At the vdW-DF-cx level, a neutral Fe-on-Ta antisite (8-fold site) in Ta$_{3}$W$_{2}$Fe in P4/mmm (pure-element reservoirs, 24-atom supercell) (remark: doubtful: it includes the strain energy of another functional's geometry) shows a ΔE$_{f}$ of 1.56 eV.

At the vdW-DF level, ScInSi2O7 in Imma shows a reciprocal of the direction-averaged inverse hole effective mass of 1.141 mₑ.

At the r²SCAN level, ScCu$_{2}$O$_{4}$ in I4$_{1}$/a shows an a-axis lattice constant of 5.430 angstrom and a lattice constant c of 9.353 angstrom.

At the OFR2 level, Ba$_{2}$La$_{2}$CoTe$_{2}$O$_{12}$ in R-3 shows a magnetic moment per atom of 0.16 Bohr magnetons per atom. Experiment gives Ba2La2CoTe2O12 (R-3) a saturation moment per atom of 0.1105 μB (powder, in a saturating field, 1.3 K, pulsed-field magnetisation).